fcc Fe (Fm-3m)
functional: LAK
remark: not the ground state
density of electronic states g(E) within roughly 0.2 eV on either side of the Fermi level: 0.751 states/eV per atom
Fermi velocity averaged over the Fermi surface: 4.847 10⁵ m/s
spin polarisation in the vicinity of the Fermi level: -66.81 %
largest local spin magnetic moment μ_spin: 3.021 μB
measured: ordered moment = 0.7 μB (γ (fcc), for Fe, approximate, metastable γ-Fe at low temperature)

ThPtSn (F-43m)
functional: GGA-PBEsol
Voigt-Reuss-Hill Poisson ratio ν_VRH: 0.332
polycrystalline longitudinal sound velocity: 3.909 km/s
S-wave velocity of the polycrystalline material: 1.961 km/s
Debye temperature (elastic): 222.6 K

Sb2Se3 (#58)
functional: PBE+D3
E_f: -0.20 eV/atom
measured: Sb2Se3 (Pnma): formation enthalpy = -30.5 kcal/mol (298 K, high-temperature calorimetry)

Mn2AsCl (#187)
functional: LDA
direction-averaged hole mass m_h (harmonic mean): 0.775 mₑ
largest local spin magnetic moment μ_spin: 4.287 μB

GeSiO4 (#5), C2 order with 38% unlike pairs
functional: GGA-PBE
E_f: -2.21 eV/atom

Sr2ZrTiO6 (#87)
functional: GGA-PBEsol
remark: without LO-TO splitting
top zone-centre optical mode: 807 1/cm

BiAlSb2 (#115)
functional: GGA-PBEsol
E_f: 0.17 eV/atom

VZrSe4 (#187), on the lattice of VReSe4
functional: vdW-DF2
calculated band gap: 0.00 eV

Pb2HfZrO6 (Fm-3m)
functional: PBE0@PBE
calculated band gap: 4.19 eV

ScTaO4 (P21/c)
functional: GGA-PBEsol
E_f: -3.22 eV/atom

TiMo3N2 (#44), +1.5% shear strain between [010] and [100]
functional: GGA-PBEsol
density of electronic states g(E) within roughly 0.2 eV on either side of the Fermi level: 0.384 states/eV per atom
energy difference ΔE with respect to the unstrained lattice: 1.372 meV/atom
shearing stress: 2.521 GPa

alpha-GeSe, -2.4% biaxial strain in the (100) plane, other dimensions held
functional: HSE06@PBE
calculated band gap: 0.56 eV
measured: unstrained GeSe (orthorhombic, Pnma): band gap = 1.14 eV (single crystal)

ZnNiPCl (#119), at 1.5 GPa
functional: GGA-PBE
density of electronic states g(E) within roughly 0.2 eV on either side of the Fermi level: 0.559 states/eV per atom

Al2NP (#187)
functional: PBE0
calculated band gap: 1.97 eV

In3AlAs4 (#47)
functional: GGA-PBEsol
theoretical density: 6.328 g/cm^3
average nearest-neighbour interatomic distance: 2.821 Å
a: 3.797 Å
b: 4.096 Å
unit cell dimension c: 11.32 Å
avg. NN distance at the As site (8 neighbors): 2.894 Å

Ag3Cu3Sn2 (#25)
functional: SevenNet-l3i5 (machine-learned potential)
V/N: 17.1 Å3/atom

Mn2Fe2Co (#8), +2.4% biaxial strain in the (001) plane
functional: GGA-PBEsol
remark: doubtful
V/N: 10.5 Å3/atom

tetragonal WO3 (P4/ncc), +3% uniaxial strain along [110], other dimensions held
functional: GGA-PBEsol
remark: doubtful
electron effective mass m*: 0.24 mₑ
measured: unstrained WO3 (P21/c): electron mass = 0.9 m_e (298 K, approximate value)

Li4NaF5 (#166)
functional: GGA-PBE
theoretical density: 2.621 g/cm^3
average nearest-neighbour interatomic distance: 2.082 Å
a: 2.958 Å
unit cell dimension c: 36.55 Å
avg. NN distance at the Na site (6 neighbors): 2.247 Å

CdZn3S4 (P3m1), +2% biaxial strain in the (0001) plane
functional: GGA-PBEsol
lattice strain Δd/d_0 of the (0001) planes: -1.349 %

Ca6TiO8 (#225)
functional: GGA-PBE
remark: doubtful: it includes the strain energy of another functional's geometry
E_f: -2.97 eV/atom

SnSi3O8 (#42), at 2 GPa
functional: GGA-PBE
longest O–X distance (X = first-shell neighbor): 1.637 Å
dilatation ΔV/V: -2.102 %

WTaS3Se (#8)
functional: LDA
density of electronic states g(E) within roughly 0.4 eV on either side of the Fermi level: 0.415 states/eV per atom

RhIrAl2 (#225)
functional: GGA-PBEsol
V/N: 13.2 Å3/atom